Calculated properties

hcp rhenium (P6<sub>3</sub>/mmc, #194); GGA-PBEsol; volume: 14.6 Å³ per atom [measured: volume 14.71 Å³/atom (diffraction)]
TaNbN2 (Pmm2); MACE-MPA-0 (machine-learned potential); volume: 10.9 Å³ per atom